Simulation summary

r2SCAN+rVV10 gives the (001) facet of chalcopyrite-ordered As$_2$GaIn (outermost layer a half-occupied layer of As, subsurface InGa) a tensile surface stress averaged over directions of 1.1 N/m.

r²SCAN gives the neutral point defect Va$_{\mathrm{Co}}$ in τ-boride B$_6$Co$_{21}$Zr$_2$ (32f site at (0.39, 0.39, 0.39), Co-rich conditions) a unrelaxed formation energy of 1.59 eV and a change of net moment of -1.2 μB.

r²SCAN gives silicon dissolved at low concentration in DyGa$_3$Ni$_2$ (P6/mmm) (remark: it replaces Ga) a heat of solution at saturation of 0.55 eV and a change of volume of -2.8 Å³ per solute atom.

r²SCAN predicts that the (100) facet of N$_5$Sr$_2$W$_2$ (C2/m) (outermost layer N, subsurface W) has a work function of 3.04 eV.

r2SCAN+rVV10 predicts that the (01-18) facet of CdGaSSb (R3m) (outermost layer GaSb, subsurface CdS and, on the other side, outermost layer CdS, subsurface GaSb) has a mean surface energy of 0.60 J/m² and a mean tensile surface stress averaged over directions of 0.5 N/m.

r²SCAN gives the (110) facet of HfRh$_2$Y (P4/mmm) (outermost layer HfRh2Y, subsurface HfRh2Y) a work function of 3.68 eV.

r2SCAN+rVV10 gives As$_2$Ge$_3$P (C2/m) a layer thickness between outermost nuclei of 5.08 Å, a layer spacing in the crystal of 6.76 Å and a shortest contact between layers of 3.45 Å.

r²SCAN predicts that the (001) surface of Pr2BiO2 (I4/mmm) (ending in half a plane of Bi over Pr) has an outer atoms move out from slab middle (Bi) of -0.17 Å.

PBE0 gives the (Va$_{\mathrm{Zn}}$–Ag$_{\mathrm{Zn}}$) defect complex in zincite (OZn) a binding energy (positive if they attract) (Ag_Zn(0) + v_Zn(+1) → Ag_Zn–v_Zn(+1)) of 0.49 eV, a binding energy (positive if they attract) (Ag_Zn(0) + v_Zn(0) → Ag_Zn–v_Zn(0)) of 0.62 eV, a binding energy (positive if they attract) (Ag_Zn(0) + v_Zn(-1) → Ag_Zn–v_Zn(-1)) of 0.65 eV, a binding energy (positive if they attract) (Ag_Zn(0) + v_Zn(-2) → Ag_Zn–v_Zn(-2)) of 0.56 eV and a binding energy (positive if they attract) (Ag_Zn(-1) + v_Zn(-2) → Ag_Zn–v_Zn(-3)) of -0.67 eV.

r²SCAN gives the (110) facet of Fe$_3$Ge (Fm-3m) (outermost layer Fe$_3$Ge, subsurface Fe$_3$Ge) an outer atoms move out from slab middle (Ge) of 0.13 Å.

r2SCAN with HSE06 band edges predicts that IMoO$_6$Rb (Pna2$_1$) has a n type limit below conduction band of 1.06 eV.

HSE06 on a learned potential's paths gives migration of the Ca vacancy in triclinic CaO$_5$Si$_2$ (ion charge: 2, path: the easiest) a migration barrier of 3.02 eV.

r2SCAN+rVV10 predicts that MgNaSb (P4/nmm) has a volume of 27.1 Å³/atom. Experimentally, it has a volume of 27.57 Å³/atom (diffraction).

r2SCAN+rVV10 gives GaSe$_2$ (P1) a volume of 25.4 Å³/atom.

r2SCAN with HSE06 band edges predicts that the point defect N$_{\mathrm{O}}$ in gamma-B$_3$BiO$_6$ (4e Wyckoff site, (x, y, z) = (0.15, 0.63, 0.62)) has a transition level above valence band (+2/+1) of 0.49 eV, a transition level below conduction band (+2/+1) of 4.44 eV, a transition level above valence band (+1/0) of 1.02 eV, a transition level below conduction band (+1/0) of 3.92 eV, a transition level above valence band (0/-1) of 2.07 eV and a transition level below conduction band (0/-1) of 2.86 eV.

r²SCAN predicts that the (110) surface of Zr3Cu (P4/mmm) (ending in Zr3Cu over Zr3Cu) has an outer atoms move out from slab middle (Cu) of -0.17 Å.

r²SCAN gives the (10-11) facet of B$_6$O$_{18}$RhSr$_6$Y (R-3) (outermost layer a half-occupied layer of YO$_2$, subsurface B, from the bulk band edges) an ionization energy of 4.98 eV.

HSE gives the (110) facet of BeHgSe$_2$ (I-42d) (outermost layer Se, subsurface HgBe, from the bulk band edges) an ionization energy of 6.05 eV.

r²SCAN gives the (10-10) facet of CdS$_5$Zn$_4$ (P3m1) (outermost layer Zn$_5$S$_5$, subsurface Cd$_2$Zn$_3$S$_5$, from the bulk band edges) an ionization energy of 6.12 eV.

r²SCAN gives the (110) surface of La2Cu2O5 (Pbam) (ending in half a plane of O over La) a surface energy of 1.24 J/m2.

r2SCAN with HSE06 band edges gives F on O's site in scheelite-type BaWO4 (I41/a) an emission width at 300 K (hole capture at charge 0) of 0.77 eV.

r²SCAN gives the (0001) facet of S$_8$Ta$_5$ (P6$_3$/mmc) (outermost layer a half-occupied layer of Ta, subsurface 4 S) a work function of 4.30 eV.

r2SCAN with HSE06 band edges predicts that the point defect F$_{\mathrm{O}}$ in monoclinic Ba$_2$BiO$_6$Sb (8j position, fractional coordinates 0.03, 0.27, 0.3, at the defect's most favourable allowed chemical potentials) has a formation energy with Fermi level at valence band top (charge +1) of -0.60 eV and a formation energy with Fermi level at valence band top (charge -1) of 4.30 eV.

r²SCAN predicts that the (100) facet of BiMg$_5$Y$_6$ (Immm) (outermost layer BiMg5Y6, subsurface BiMg5Y6) has a tensile surface stress averaged over directions of 0.5 N/m.

r²SCAN gives the (111) facet of spinel N$_4$Sn$_3$ (Fd-3m) (outermost layer a half-occupied layer of Sn, subsurface Sn and 3 N) a tensile surface stress averaged over directions of -1.4 N/m.

r²SCAN predicts that the (100) facet of Ge$_3$InSr$_2$Zn$_4$ (P-4m2) (outermost layer SrZn$_2$Ge$_2$, subsurface SrZn$_2$InGe) has a work function of 3.71 eV.

HSE gives Zr on Sc's site in ScInS3 (Cmc21) a transition level above valence band (+1/0) of 2.00 eV, a transition level below conduction band (+1/0) of 0.67 eV, a transition level above valence band (0/-1) of 2.14 eV and a transition level below conduction band (0/-1) of 0.54 eV.

r2SCAN with HSE06 band edges gives the point defect O$_{\mathrm{i}}$ in Au$_3$O$_6$Sc (P-1) (reservoirs: phases into which the host would decompose) (remark: further charges may be stable) a formation energy with Fermi level at valence band top (charge 0) of 2.01 eV, a formation energy with Fermi level at valence band top (charge -1) of 4.08 eV and a formation energy with Fermi level at valence band top (charge -2) of 6.64 eV.

r²SCAN predicts that the (001) facet of Co$_3$Ga (Pmmn) (outermost layer CoGa, subsurface 2 Co) has a tensile surface stress averaged over directions of 2.9 N/m.

r2SCAN+rVV10 with HSE06 band edges predicts that In vacancy in InAlSb2 (I-42d) (in the growth that favours it most) has a formation energy with Fermi level in mid gap of 2.15 eV.

r²SCAN gives the (001) facet of Ni$_2$O$_5$Zn (C2/m) (outermost layer NiO, subsurface O) a work function of 6.00 eV.

r²SCAN predicts that the (001) facet of Cu$_3$Si (I4/mmm) (outermost layer CuSi, subsurface 2 Cu and, on the other side, outermost layer 2 Cu, subsurface CuSi) has a mean surface energy of 1.63 J/m² and a mean tensile surface stress averaged over directions of 1.2 N/m.